Calculated properties

[HSE06] Sr₃MgSi₂O₈ (C2/c): mean atomic volume = 12.8 Å³/atom [experiment: Sr3MgSi2O8 (P21/c): volume = 12.78 Å³/atom (diffraction)]
[r2SCAN] Ca2CuIn3 (Cm), (20-1) surface: ΔE_H* (r2SCAN) = -0.21 eV, E_ads of CO (r2SCAN) = -0.85 eV, E_ads(H) − E_ads(CO) (r²SCAN) = 0.64 eV
[r2SCAN+U] Nd2CoMnO6 (P21/c): G-modulus = 78 GPa, modulus of elasticity in tension = 204 GPa
[r2SCAN] BaAgO₂ (Cmcm): magnetic moment per atom = 0.00 Bohr magnetons per atom
[the study of adsorption in HSE06+D4 (starting from r2SCAN's structures)] ilmenite-type ZnTiO₃ (R-3), (0001) slab, slab: large: E_ads of H₂O (HSE06+D4) = -0.81 eV, E_ads of NH₃ (HSE06+D4) = -1.10 eV, adsorption energy of H₂O relative to that of NH₃ at the HSE06-D4 level = 0.29 eV
[r2SCAN] chalcopyrite CdGeP2 (I-42d): ΔH_f = -0.17 eV atom⁻¹ [experiment: formation enthalpy = -97.2 kJ/mol]
[r2SCAN] GdIn (P4/mmm), (210) surface: work function = 3.49 eV
[r2SCAN, harmonic] Al₂GeS (I-42d): min. optical phonon freq. at Γ (DFT-r2SCAN, neg. if imag.) = 104 1/cm, r2SCAN wavenumber of the highest optical mode at Γ excluding the non-analytical term = 400 1/cm, lowest cell-doubling phonon frequency (r2SCAN, negative if imaginary) = 77 1/cm, largest-magnitude imaginary frequency in the r2SCAN phonon spectrum (shown as negative, 0 if none) = 0 1/cm, max. phonon freq. (r2SCAN) = 428 1/cm, mean vibrational frequency from the r²SCAN functional = 246 1/cm
[r2SCAN] Sr₂Bi₂S₅ (Pnma), (100) slab: E_vac − E_VBM = 5.76 eV
[r2SCAN] ErInO3 (P63cm): mean atomic volume = 13.7 Å³/atom
[r2SCAN] Ga10Ge2O19 (Pm): crystal density = 4.88 g/cm^3, decomposition energy (negative if stable) = 59 meV per atom, cohesive energy (E_coh) = 4.88 eV atom⁻¹
[r2SCAN+rVV10] Mg₄VO₅ (I4/m), (001) slab: surface energy per unit area = 1.35 J m⁻²
[r2SCANh] lanthanum orthoferrite (LaFeO₃): theoretical smallest direct gap = 3.11 eV, theoretical E_gap with SO coupling = 3.11 eV, crystal density = 6.67 g/cm^3, decomposition energy (negative if stable) = -78 meV per atom [experiment: density = 6.705 g/cm³ (orthorhombic perovskite, Pbnm, powder, XRD Rietveld refinement)]
[r2SCAN+rVV10] InAl3Te4 (P63mc): magnetic moment per atom = 0.00 Bohr magnetons per atom
[rev-vdW-DF2] TlBiO2 (C2/c): crystal density = 8.61 g/cm^3, decomposition energy (negative if stable) = 34 meV per atom
[r2SCAN+rVV10] Na₂Zn₂Se₃ (C2/c), neutral Se vacancy: change in total supercell magnetisation on introducing a vacancy = 0.00 μ_B
[r2SCAN] FeZn₂ (Cmcm): ΔH_f = -0.02 eV atom⁻¹
[PET-MAD, on structures that it relaxed and DFT didn't] Zr₄Zn₂N (Fd-3m), (111) slab (remark: on the Zr side of (111), with the saddle 0.36 eV below the gas): E_a(H₂(g) dissociative adsorption, MLIP//MLIP) = 0.00 eV
[HSE06] ordered Hg₀.₂Cd₀.₈S (I-4): mean atomic volume = 25.6 Å³/atom
[PBEsol] LiTiCoGe (F-43m): G-modulus = 98 GPa, modulus of elasticity in tension = 243 GPa
[r2SCAN] Na₂Pd₃O₄ (Immm): crystal density = 6.50 g/cm^3, decomposition energy (negative if stable) = -6 meV per atom, cohesive energy (E_coh) = 3.86 eV atom⁻¹ [experiment: density = 6.5 g/cm³ (orthorhombic, X-ray density, X-ray diffraction)]
[HSE06] NaSc(SO₄)₂ (C2/m): theoretical energy gap = 6.18 eV
[r2SCAN] RuN₂ (Pnnm): crystal density = 7.96 g/cm^3, decomposition energy (negative if stable) = 270 meV per atom, cohesive energy (E_coh) = 5.03 eV atom⁻¹, total density of states (TDOS) at E_F = 0.34 per eV per atom
[r2SCAN] Ti₂WGa (Fm-3m), (311) slab: work function = 3.76 eV
[r2SCAN] Zr₃TlS (Cmcm): mean atomic volume = 21.2 Å³/atom
[HSE06 with spin-orbit coupling] Cd₂GeAs₄ (Pnma): theoretical energy gap = 0.66 eV
[r2SCAN+rVV10] Sc₂NiSi₂ (C2/m): B_0 = 127 GPa
[HSE06] Sr₂Fe₂O₅ (Fmmm): theoretical smallest direct gap = 3.29 eV [experiment: Sr2Fe2O5 (Ima2): band gap = 2.0 eV (film, optical transmission edge)]
[r2SCAN] UCoGe (Pnma), (101) slab (remark: on (101), with the saddle 0.74 eV below the gas): r2SCAN activation energy for H₂O dissociation from the gas phase = 0.00 eV
[r2SCAN] ScZr₃C₂ON (Pm): G-modulus = 156 GPa, modulus of elasticity in tension = 379 GPa
[HSE06] Na₃InCl₆ (P-31c): theoretical smallest direct gap = 5.40 eV
[r2SCAN] Pr₂HoSi₂ (P4/mbm) (remark: 4f moments left out; the magnetic order is undecided): highest magnetic moment on any atom = 0.08 μ_B, volume magnetization μ_0M = 0.04 T, absolute spin polarisation at the Fermi level = 2 %, magnetic energy difference ΔE = E_other − E_FM (lowest-energy other order) = 1 meV per magnetic atom